DFT results

Task: estimate the r2SCAN meta-GGA result for SrMgGe in Pnma, #62.
Answer: net magnetic moment μ 0.00 Bohr magnetons per atom

Task: estimate the DFT (PBE) result for the (110) surface of CsCl-type MgPd in Pm-3m.
Answer: surface energy per unit area 1.06 J/m^2

Task: estimate the r2SCAN meta-GGA result for the (11-20) surface of SrYAsS in R3m.
Answer: surface energy per unit area 1.04 J/m^2

Q: What does r2SCAN meta-GGA give for LaTi2Rh2 in P4/nmm?
A: The net magnetic moment μ is 0.00 Bohr magnetons per atom.

Q: What does r2SCAN meta-GGA give for the (112̄0) facet of Chevrel-phase PbMo₆S₈?
A: The electron work function is 5.31 eV.

Q: What does r2SCAN+rVV10 give for ThPd₂Al₃ in P6/mmm, #191?
A: The net magnetic moment μ is 0.00 Bohr magnetons per atom.

Q: What does r2SCAN meta-GGA give for LiGaSi₂N₄ in Pm, #6?
A: The atomic volume is 9.9 Å^3/atom.

Task: estimate the r2SCAN+rVV10 result for Li8HgCd3Cl16 in Pm.
Answer: net magnetic moment μ 0.00 Bohr magnetons per atom

Task: estimate the r2SCAN+D4 result for 1T-PtS₂.
Answer: E_exfol 19.5 meV Å⁻²

Q: What does DFT (PBEsol) give for SrIr₃B₂ in P6/mmm, #191?
A: The PBEsol orientation-averaged coefficient of linear thermal expansion α at 300 K in the full quasiharmonic approximation is 7.7 ppm/K and the PBEsol share of the thermal expansion from γ > 0 modes offset by γ < 0 modes at 300 K is 0.0 %.

Task: estimate the r2SCAN meta-GGA result for CsBaBiF₆ in P2₁/m, #11.
Answer: D_calc 5.50 g/cm^3, energy relative to the most stable decomposition products 20 meV/atom and cohesive energy per atom 4.37 eV per atom

Q: What does r2SCAN meta-GGA give for the (100) surface of RhSn in P213?
A: The surface energy per unit area is 1.10 J/m^2.

Task: estimate the r2SCAN meta-GGA result for zinc-blende ZnS in F4̄3m, #216.
Answer: computed Eg^dir 2.70 eV
When it is measured, the band gap is 3.6 eV (β, 0 K).

Task: estimate the r2SCAN meta-GGA result for YFeCoSi₂ in I4̄m2, #119.
Answer: atomic volume 14.7 Å^3/atom

Q: What does r2SCAN+rVV10 give for ThNH in R3̄m, #166?
A: The atomic volume is 15.1 Å^3/atom.

Q: What does r2SCAN meta-GGA give for Ba3(AsO4)2 in R-3m?
A: The formation energy from the elements is -2.52 eV per atom.
In the lab, Ba3(AsO4)2 (R-3m) shows a formation enthalpy of -3421 kJ/mol (298 K).

Q: What does r2SCAN meta-GGA give for LaCo₂Ge₂ in I4/mmm, #139?
A: The formation energy from the elements is -0.54 eV per atom.

Task: estimate the r2SCAN meta-GGA result for AcRuSi₃ in I4mm, #107.
Answer: D_calc 7.19 g/cm^3, energy relative to the most stable decomposition products 23 meV/atom, cohesive energy per atom 5.41 eV per atom and DOS at the Fermi level 0.38 per eV per atom

Q: What does RPBE give for the (101̄2) facet of AcCuSn in P6₃/mmc, #194?
A: The Ead of C using RPBE is 2.57 eV.

Q: What does LDA against the same mixture give for CaBeO₂ in P3₁21, #152 (compare: mixture)?
A: The ΔE_LDA vs. competing-phase mixture is 31 meV/atom.

Q: What does HSE06 hybrid DFT give for BaSb₂O₆ in P3̄1m, #162?
A: The computed band-gap energy is 4.83 eV.

Task: estimate the r2SCAN meta-GGA result for EuThN2 in R-3m.
Answer: formation energy from the elements -1.62 eV per atom

Q: What does r2SCAN+rVV10 give for Ba2Pd in R-3m?
A: The D_calc is 4.72 g/cm^3, the cohesive energy per atom is 3.38 eV per atom and the DOS at the Fermi level is 0.438 per eV per atom.

Task: estimate the r2SCAN meta-GGA result for BaPtGe in P2₁3, #198.
Answer: formation energy from the elements -1.02 eV per atom

Q: What does r2SCAN meta-GGA give for an oxygen self-interstitial (Oᵢ) in K₂ZnO₂ in Ibam, #72?
A: The binding energy Eb of one inserted O atom is 0.19 eV, the effective volume of one added oxygen atom is 13.9 Å³ and the change in total magnetization of the cell upon insertion of one O atom is 0.00 Bohr magnetons.

Q: What does RPBE against the same mixture give for Pt2In3 in P-3m1 (compare: mixture)?
A: The RPBE energy relative to the mixture of competing phases is 24 meV/atom.

Q: What does r2SCAN meta-GGA give for Cu2ZrGeS4 in P2/m?
A: The formation energy from the elements is -0.82 eV per atom.

Task: estimate the DFT (PBE) result for MgCu2-type SrAl2 in Fd-3m.
Answer: atomic volume 23.7 Å^3/atom

Q: What does r2SCAN+rVV10 give for Rb₂Sn₂O₃ in P2₁, #4?
A: The formation energy from the elements is -1.58 eV per atom.

Q: What does r2SCAN meta-GGA give for Sr₄ZrTe₂O₁₂ in P1̄, #2?
A: The net magnetic moment μ is 0.00 Bohr magnetons per atom.

Q: What does r2SCAN meta-GGA give for SrTa₂O₆ in P3̄1m, #162?
A: The atomic volume is 14.4 Å^3/atom.
Measurements on SrTa2O6 (Pnma) find a volume of 13.12 Å³/atom (diffraction).

Task: estimate the HSE06 hybrid DFT result for NaLaS₂ in I4₁/amd, #141.
Answer: computed Eg^dir 3.31 eV